HSE06 with spin-orbit coupling predicts that SnO (tin monoxide) in #29 has a calculated VBM–CBM gap of 2.21 eV. In experiments on SnO (P4/nmm), the band gap is 0.7 eV.

HSE06 gives CuRuO₄ in #65 a calculated VBM–CBM gap of 1.32 eV.

GW (G₀W₀@r2SCAN) gives geikielite (magnesium titanate) in #148 a calculated VBM–CBM gap of 5.99 eV. Measurements on it find a band gap of 3.7 eV (geikielite).

G0W0 with spin-orbit coupling gives BaBi₂O₄ in #12 a calculated VBM–CBM gap of 4.02 eV.

r2SCAN gives Mn2Co3Al in Cmmm a calculated VBM–CBM gap of 0.00 eV.

r2SCAN predicts that La₂NI in #194 has a calculated VBM–CBM gap of 0.00 eV.

rev-vdW-DF2 predicts that Ca4Se3 in R-3m has a calculated VBM–CBM gap of 0.00 eV.

r2SCAN+rVV10 gives Li₃H₂ in #166 a calculated VBM–CBM gap of 0.00 eV.

HSE06 gives K₂Mg₂O₃ in #14 a calculated VBM–CBM gap of 4.63 eV.

HSE06 predicts that CaIn₂O₄ (calcium indate) in #227 has a calculated VBM–CBM gap of 3.57 eV. As measured, CaIn2O4 (Pnma) has a band gap of 3.2 eV (powder, approximate, RuO2-loaded photocatalyst).

r2SCAN predicts that Lu₃Sb₂S in #164 has a calculated VBM–CBM gap of 0.00 eV.

G0W0 with spin-orbit coupling predicts that LuO(OH) (lutetium oxyhydroxide) in #11 has a calculated VBM–CBM gap of 6.18 eV.

HSE06 gives Na5InS4 in P21/m a calculated VBM–CBM gap of 3.07 eV.

HSE06 gives chalcopyrite-type CuPN₂ a calculated VBM–CBM gap of 3.33 eV.

r2SCANh gives CuGaSnS₄ in #82 a calculated VBM–CBM gap of 2.03 eV.

HSE06 predicts that InGa2AlO6 in C2/c has a calculated VBM–CBM gap of 3.88 eV.